Computed values

formula  symmetry  measured  method  average volume per atom [Å^3/atom]
MnP-type iridium monosilicide  Pnma  volume 13.99 Å³/atom (diffraction)  PET-OMAD-S (machine-learned potential)  14.0
Al5Cu2Ni3  C2/m  -  DFT (PBE)  13.4
NaCu$_4$S$_2$O$_2$  P3m1  -  DFT (PBE)  14.5
ordered Sn$_{0.75}$Si$_{0.25}$  P$\bar{4}$m2  -  PET-OMAD-S (machine-learned potential)  30.6
W  Im-3m  volume 15.85 Å³/atom (diffraction)  optB88-vdW  16.2
Pd$_3$Ni$_3$Ge$_2$Si  Pm  -  RPBE  14.0
AgBiPCl  R3m  -  PBEsol+D3  22.4
iridium  -  volume 14.15 Å³/atom (diffraction)  DFT (PBE)  14.5
SnSiO4  P321  -  rigid-ion Morse (force field)  20.2
potassium tetrachloropalladate(II)  P4/mmm  volume 28.77 Å³/atom (diffraction)  PET-OMat-S (machine-learned potential)  31.0
Ba$_2$ScTaS$_6$  R$\bar{3}$  -  PET-OMAD-S (machine-learned potential)  23.2
BiSbTe$_3$  P2/m  -  PBE+D3(BJ)  32.7
pyrite-type palladium diselenide  -  PdSe2 (Pbca): volume 21.20 Å³/atom (diffraction)  r2SCAN meta-GGA  20.2
ordered Sn$_{0.5}$Ge$_{0.5}$BiSbTe$_4$  C2/m  -  rev-vdW-DF2  32.5
ordered Mg$_{0.4}$Zn$_{0.6}$S  R3m  -  PET-OMAD-S (machine-learned potential)  20.5
defect chalcopyrite zinc gallium telluride  -  -  WC  29.5
lanthanum dicarbide  Fmmm  LaC2 (I4/mmm): volume 16.95 Å³/atom (diffraction)  DFT (PBEsol)  16.5
rock-salt CdS  Fm-3m  CdS (F-43m): volume 24.81 Å³/atom (diffraction)  PET-OMat-S+D3(BJ) (machine-learned potential)  20.0
barium pernitride  C2/c  volume 18.39 Å³/atom (295 K, diffraction)  r2SCAN meta-GGA  18.4
defect chalcopyrite CdIn2Se4  I-4  -  DFT (PBE)  30.4
HfRhGa  P$\bar{6}$2m  -  DFT (PBE)  16.9
NiAs-type chromium monotelluride  P6$_3$/mmc  volume 21.31 Å³/atom (diffraction)  PET-OMat-S (machine-learned potential)  23.3
ordered Sc$_{0.5}$Ga$_{0.5}$N  P4/mmm  -  r2SCAN meta-GGA  10.5
LaY$_3$N$_4$  Pm$\bar{3}$m  -  AM05  15.3
Th3Rh3AlGa2  Amm2  -  DFT (PBEsol)  19.8
MoSSe  P-3m1  -  optB88-vdW  20.0
ordered PtSi$_{0.75}$Ge$_{0.25}$  Pm  -  DFT (PBEsol)  15.2
cubic perovskite SrNbO3  Pm-3m  SrNbO3 (Pnma): volume 13.07 Å³/atom (diffraction)  MACE-MPA-0 (machine-learned potential)  13.6
InGaAsSb  Pmm2  -  DFT (PBE)  29.9
Cs3CdPb2F9  P-3m1  -  PW91  21.7
gallium arsenide  -  volume 22.59 Å³/atom (diffraction)  DFT (PBEsol)  22.7
MoRuSi  F$\bar{4}$3m  -  r2SCAN meta-GGA  16.1